First-principles data

Measurements on SnSb2Te4 (R-3m) find a formation enthalpy of -143.6 kJ/mol (powder, 298 K, EMF of concentration cells). Calculations on rhombohedral SnSb2Te4 (R-3m) with rev-vdW-DF2 yield an energy of formation of -0.2 eV per atom.

With PET-MAD-S 1.6 (machine-learned potential), we obtain for a neutral W-on-Nb antisite defect in trigonal Mo2W2NbC5 (P3m1) (40-atom supercell, elemental reference states) a defect formation energy of 0.4 eV.

Calculations on HfMoZrTi2N5 (Cm) with PET-OMAD-S (machine-learned potential) (remark: doubtful: the cell and its end members may not have kept one structure) yield an energy of mixing from Hf2ZrTi2N5 and Mo2ZrTi2N5 in the C2/m structure of 1.759 meV/atom.

With DFT (PBE), we obtain for a neutral Mg-on-Au antisite defect in B2 AuMg (Pm-3m) (calculated in a cell of 32 atoms) a density of states within about 0.4 eV of the Fermi level of 0.295 states/eV per atom.

Calculations on a (110) thin film of BN (thickness ~8 Å, In replacing the outermost B atoms) with hybrid DFT (HSE06) (remark: doubtful: this k-mesh is coarse for a metal) yield a work function of 4.0 eV.

With DFT-LDA, we obtain for the (11-20) surface of AuGaTe2 (P3m1) (6.6 Å film) an ionization potential of 5.3 eV.

With DFT (PBEsol), we obtain for the rhombohedral ordered Cd0.5Hg0.5Te (11-20) surface (R3m) (6.9 Å thick) an ionization potential of 5.1 eV.

Calculations on a neutral Si vacancy (site 3 of 5) in monoclinic ordered TiSi0.875Ge0.125 (P2/m) (32-atom supercell, elemental reference states) with DFT (PBE) yield a defect formation energy of 2.0 eV.